Calculated properties

NaLa2TaO6 (space group P21/c) by PET-OMat-S (machine-learned potential) -> atomic volume 14.3 Å^3/atom
Fe2NiAl3 (space group P4/mmm) by LDA -> atomic volume 11.2 Å^3/atom
calcium ferrite-type CaAl2O4 by GGA-PBEsol -> atomic volume 9.4 Å^3/atom; vs experiment: CaAl2O4 (P21/c): volume = 12.73 Å³/atom (diffraction)
rhombohedral Ti3MoC3N (space group R3m), under biaxial strain of -2.25% in the (10-10) plane by GGA-PBEsol -> atomic volume 9.5 Å^3/atom
tetragonal PbSnTe2 (space group P4/mmm), under biaxial strain of -2.25% in the (001) plane by GGA-PBEsol -> atomic volume 30.9 Å^3/atom
HfZrTaS6 (space group P3m1) by rev-vdW-DF2 -> atomic volume 21.1 Å^3/atom
monoclinic K2CP2 (space group C2/m) by MACE-MPA-0 (machine-learned potential) -> atomic volume 27.9 Å^3/atom
orthorhombic ZnGaNO (space group Pca2_1) by r²SCAN -> atomic volume 11.7 Å^3/atom